DFT results

dirhodium trisulfide (Rh2S3) [R-3c, no. 167], at 1.5 GPa by HSE06@PBE => calculated band gap 1.1 eV [measured: Rh2S3 (Pbcn) at ambient pressure: band gap = 0.8 eV (300 K, thermal activation)]
HfVO4 [I-4m2, no. 119], no spin by RPBE (remark: doubtful) => density of states within about 0.4 eV of the Fermi level 0.612 states/eV per atom
ordered BaZr0.5Ti0.5O3 [P4/mmm, no. 123], at 6 GPa by DFT (PBEsol) => calculated band gap 1.9 eV [measured: BaZr0.5Ti0.5O3 (alloy, Pm-3m) at ambient pressure: band gap = 3.3 eV (diffuse reflectance)]
MnAuAl4 [I422, no. 97] by r2SCAN meta-GGA => calculated band gap 0.0 eV
GaTaSe4 [P2/m, no. 10], +3% uniaxial strain along [001], other dimensions held by rev-vdW-DF2 => density of states within about 0.2 eV of the Fermi level 0.279 states/eV per atom, energy relative to the unstrained cell 5.536 meV/atom, uniaxial stress, positive in tension 2.402 GPa
SrCaGaTaO6 [I-4] by DFT (PBEsol) (remark: doubtful) => hole mass (harmonic mean over directions) 2.013 m_e
TiS2, sheet by revPBE => ionization potential 5.8 eV
anatase titanium(IV) oxide [I41/amd, no. 141], -1.6% biaxial strain in the (100) plane by r2SCAN meta-GGA => volume 11 Å³/atom [measured: unstrained TiO2 (I41/amd): volume = 11.35 Å³/atom (298 K, diffraction)]